Simulation summary

| crystal | symmetry | system | functional | remark | result | observed |
|---|---|---|---|---|---|---|
| Rb2AgLuF6 | Fm-3m | - | DFT-PBEsol | doubtful: two programs disagree under PBEsol | strong-absorption onset (α = 10 μm⁻¹) 5.588 eV | - |
| In2Ga2SSe3 | Pm | (001) biaxial strain, ε = -2.4% | r²SCAN+D3(BJ) | - | hole eff. mass (directional harmonic avg.) 0.360 m₀; strain energy 10.41 meV per atom; mean in-plane stress (negative in compression) -2.703 GPa | - |
| A15 Nb3Pt | Pm-3n | -3% biaxial strain in the (110) plane | PET-OMat-S (machine-learned potential) | - | volume 17.0 A^3/atom | unstrained Nb3Pt (Pm-3n): volume 17.16 Å³/atom (diffraction) |
| Ba2MnS4 | Fmmm | - | DFT (r2SCAN) | not the ground state | density of states within about 0.4 eV of the Fermi energy 0.627 states/eV per atom; maximum atom-resolved spin moment 3.272 Bohr magnetons | - |
| Y3PdIn5 | P-62m | uniaxial strain ε = +0.75% along [1-100] | AM05 | - | density of states within about 0.2 eV of the Fermi energy 0.330 states/eV per atom | - |
| BeZn3TeS3 | Amm2 | - | DFT-PBEsol | - | effective mass of electrons 0.20 m₀ | - |
| Ag3TaSSe3 | R3m | - | PET-OMat-S (machine-learned potential) | - | heat of formation -0.47 eV atom⁻¹ | - |
| InGa3PAs2Sb | P1 | - | PET-OMAD-S (machine-learned potential) | - | minimum optical phonon frequency ω_min at the Γ point (imaginary modes negative) 60.21 cm-1 | - |
| InCuTiCl6 | P312 | (0001) biaxial strain, ε = -1.5% | PET-OMAD-S (machine-learned potential) | - | strain energy 1.364 meV per atom; mean in-plane stress (negative in compression) -0.553 GPa | - |
| K2CaPbBr6 | Fm-3m | - | DFT (r2SCAN) | - | effective mass of electrons 0.46 m₀ | - |
| CaTaNbCo3 | I4/mmm | - | PET-OMat-S (machine-learned potential) | - | minimum optical phonon frequency ω_min at the Γ point (imaginary modes negative) 68.10 cm-1 | - |
| LiLaTi2O6 | R3 | - | vdW-DF-C09 | - | hole eff. mass (directional harmonic avg.) 2.901 m₀ | - |
| In2ZrBr6 | R-3 | - | r²SCAN+rVV10 | doubtful: the result may have an error that comes from the set-up or the analysis | effective mass of electrons 1.80 m₀ | - |
| CH4N2O | Pnma | - | HSE06+D3 | - | effective mass of electrons 1.09 m₀ | - |
| HfZrSbP | P-6m2 | - | DFT (r2SCAN) | - | bulk modulus 124 GPa | - |
| Hf4AlC2Se | P-6m2 | - | RPA@r²SCAN | - | heat of formation -1.00 eV atom⁻¹ | - |
| Ca2HgO2Cl2 | C2/m | - | MGGAC | - | theoretical lowest direct bandgap 4.548 eV | - |
| Ni2AgS4 | P2/m | pressure: 6 GPa | DFT (r2SCAN) | - | density of states within about 0.4 eV of the Fermi energy 0.351 states/eV per atom | - |
| UPd2Si2 | I4/mmm | - | DFT-PBEsol | - | density of states within about 0.4 eV of the Fermi energy 1.488 states/eV per atom; maximum atom-resolved spin moment 1.855 Bohr magnetons | ordered moment 1.96 μB (powder, for U, 4.2 K, neutron diffraction) |
| ZrW2CrN2 | P4mm | - | DFT (r2SCAN) | - | mass per unit volume 12.43 g/cm^3; average nearest-neighbour interatomic distance 2.133 angstrom; a 3.072 angstrom; c lattice constant 7.634 angstrom; average nearest-neighbor distance at the 5-coordinate Zr site 2.225 angstrom | - |
| MgRh6Pd | C2/m | - | PET-OMat-S (machine-learned potential) | - | volume 14.4 A^3/atom | - |
| La2Ag3Pd | Pmm2 | - | SevenNet-0 (machine-learned potential) | - | heat of formation -0.45 eV atom⁻¹ | - |
| Mn2CrTe6 | C2/m | - | rev-vdW-DF2 | - | density of states within about 0.2 eV of the Fermi energy 0.470 states/eV per atom; spin polarization near EF 18.72 %; maximum atom-resolved spin moment 3.042 Bohr magnetons | - |
| 21H-SiC | - | (0001) biaxial strain, ε = +3% | PET-OMAD-S (machine-learned potential) | - | strain energy 31.00 meV per atom; mean in-plane stress (negative in compression) 15.12 GPa | - |
| V3PtN | Pm-3m | - | hybrid DFT (HSE06) | - | bulk modulus 286 GPa | - |
| In5Ga3N4As4 | R3m | - | DFT-PBEsol | - | theoretical energy band gap 0.00 eV | - |
| Mg2CuInS4 | I-42m | - | MACE-MPA-0 (machine-learned potential) | - | minimum optical phonon frequency ω_min at the Γ point (imaginary modes negative) 77.24 cm-1 | - |
| PtPdSi | P4/nmm | - | PET-OMAD-S (machine-learned potential) | without LO-TO splitting | highest phonon wavenumber at q = 0 (without LO–TO splitting) 451 cm-1 | - |
| Co6PtNi2 | P-3m1 | - | hybrid DFT (HSE06) | - | volume 12.3 A^3/atom | - |
| CsNaLiNiO2 | I-4m2 | - | DFT (r2SCAN) | - | heat of formation -1.16 eV atom⁻¹ | - |
| C3Cl3N3 | C2/c | pressure: 2 GPa | r²SCAN+D4 | - | hole eff. mass (directional harmonic avg.) 1.504 m₀ | - |
| Ti2NbAl5 | I4/mmm | - | PET-OMAD-S (machine-learned potential) | - | bulk modulus 113 GPa | - |